DFT results

Ba₂BiNbO₆ (P4/mmm, no. 123)
functional: SevenNet-0 (machine-learned potential)
lowest optical phonon frequency at Γ (imaginary shown as negative): -211.1 1/cm

tin monoxide, 2D slab, uniaxial ε = +4.8% along the shortest lattice translation
functional: PET-OMAD-S (machine-learned potential)
E_strain: 0.397 meV per atom
in-plane uniaxial stress (+ tensile, − compressive): 0.140 N/m

Cu3BiS3 (P212121), -3.6% biaxial strain in the (100) plane, other dimensions held
functional: GGA-PBE
average distance from each atom to its closest neighbor: 2.296 Å
shortest S–neighbor distance in the first coordination shell: 2.238 Å
maximum first-shell bond length around sulfur: 2.620 Å

WPCl (P6̄m2, no. 187), external pressure of 1 GPa
functional: r2SCAN+rVV10
density of states N(E) averaged over approximately EF ± 0.2 eV: 0.597 states/eV per atom

ZnPt (Pm3̄m, no. 221)
functional: LDA
atomic volume: 13.5 Å³/atom
lab value: ZnPt (P4/mmm): volume 14.40 Å³/atom (diffraction)

Ga₄PAs₂Sb (Pm, no. 6), -1.2% biaxial strain parallel to (001)
functional: PET-MAD-S 1.6 (machine-learned potential)
E_strain: 2.979 meV per atom
⟨σ∥⟩ (tension positive): -1.715 GPa

ordered W₀.₅Mo₀.₅Te₂, 2D slab, in-plane εxx = εyy = +1.6%
functional: GGA-PBE
E_strain: 5.781 meV per atom
mean in-plane 2D stress (positive = tensile): 1.560 N/m

Mg2ZnCl6 (C2/m), +2% biaxial strain in the (100) plane
functional: LDA
atomic volume: 21.1 Å³/atom

NiPd (P-3m1)
functional: EAM (force field)
atomic volume: 13.2 Å³/atom

HfTi3O8 (Immm), +1.5% uniaxial strain along [010], other dimensions held
functional: GFN1-xTB (tight binding)
calculated smallest valence-to-conduction band gap at the same k-point: 1.519 eV

rock-salt CsCl (Fm-3m)
functional: PET-MAD-S 1.6 (machine-learned potential)
atomic volume: 42.7 Å³/atom
lab value: volume 43.24 Å³/atom (diffraction)

Ag2Cu3InSn2 (Pm), +4.5% shear strain between [001] and [010]
functional: PET-MAD-S 1.6 (machine-learned potential)
E_strain: 2.460 meV per atom
shear stress τ: 0.983 GPa

SrInAs (P3m1, no. 156)
functional: GGA-PBEsol
atomic volume: 29.1 Å³/atom

In3GaSe4, sheet, +1.2% uniaxial strain in its plane, at right angles to a shortest lattice vector
functional: HSE06@PBE
remark: doubtful
valence band maximum below the vacuum level: 6.37 eV

ordered Ga₀.₅Al₀.₅Sb (R3m, no. 160), -1.5% strain applied along the [112̄0] axis
functional: GGA-PBEsol
remark: doubtful: the gap is so narrow that the bands may be inverted
direction-averaged hole mass mh (harmonic mean): 0.068 m0

NbSTe (P3̄m1, no. 164), ordered, space group P3m1, 25% unlike pairs
functional: LDA
density of states N(E) averaged over approximately EF ± 0.4 eV: 0.686 states/eV per atom

MgTiS₃ (P4mm, no. 99)
functional: SevenNet-l3i5+D3(BJ) (machine-learned potential)
enthalpy of formation: -1.11 eV/atom

manganese selenide (P6₃/mmc, no. 194)
functional: r²SCAN
atomic volume: 19.7 Å³/atom
lab value: MnSe (P63mc): volume 24.70 Å³/atom (diffraction)

wurtzite tin carbide
functional: GLLB-SC
calculated band gap: 1.19 eV

GeFe₂O₄ (I4̄2m, no. 121)
functional: PET-OMat-S (machine-learned potential)
remark: not the ground state; doubtful: it relaxed to a cell whose proportions differ from the given one's by over 8%
G_VRH: 24.37 GPa
Hill Young's modulus EH: 66.08 GPa
elastic stiffness constant C11: 143.6 GPa
elastic stiffness constant C12: 90.42 GPa
elastic stiffness constant C13: 68.07 GPa
elastic stiffness constant C33: 63.68 GPa

Y₂Hf₂O₅Se₂ (I4/mmm, no. 139), external pressure of 4 GPa
functional: PET-OMAD-S (machine-learned potential)
atomic volume: 16.3 Å³/atom

BaGa₂Si₂O₈ (P3̄, no. 147)
functional: SevenNet-l3i5 (machine-learned potential)
remark: without LO-TO splitting
highest optical phonon frequency at Γ: 1103 1/cm

Sr₄ZrTi₃O₁₂ (Pmmm, no. 47), -0.5% biaxial strain parallel to (010)
functional: PET-MAD-S 1.6 (machine-learned potential)
atomic volume: 12.4 Å³/atom

WTiO₄ (Cmmm, no. 65)
functional: GGA-PBE
remark: without LO-TO splitting
highest optical phonon frequency at Γ: 637 1/cm

Ni4GeSi3 (Pm), +1.2% biaxial strain in the (010) plane
functional: GGA-PBE
maximum first-shell bond length around nickel: 2.821 Å
out-of-plane strain ε⊥ for the (010) orientation: -1.869 %

Eu₂SrCl₆ (P4₂/mnm, no. 136)
functional: PBE+U
magnetic moment: 1.56 Bohr magnetons per atom

D022 TiAl3 (I4/mmm), -0.8% uniaxial strain along [110]
functional: EAM (force field)
remark: doubtful: it relaxed to a cell whose proportions differ from the given one's by over 8%; without LO-TO splitting
highest optical phonon frequency at Γ: 288 1/cm

rock-salt strontium telluride, +1.6% equibiaxial strain in (001), other strain components zero
functional: GGA-PBEsol
remark: doubtful
average electron effective mass: 0.35 m0

SrPb₃ (Pm3̄m, no. 221), +1% biaxial strain parallel to (111)
functional: r²SCAN
lattice parameter along the a axis: 5.033 Å
ρ_calc: 9.242 g/cm^3
average distance from each atom to its closest neighbor: 3.539 Å
shortest Pb–neighbor distance in the first coordination shell: 3.539 Å
maximum first-shell bond length around lead: 3.578 Å
out-of-plane strain ε⊥ for the (111) orientation: -0.649 %

Cu2PbO2 (C2/c)
functional: GGA-PBE
remark: doubtful
direction-averaged hole mass mh (harmonic mean): 1.413 m0

Ti₃AlN (Pm3̄m, no. 221)
functional: LDA
atomic volume: 13.3 Å³/atom

Li₂CdSn (Fm3̄m, no. 225)
functional: GGA-PBEsol
remark: doubtful
Fermi-surface average of vF: 9.499 10⁵ m/s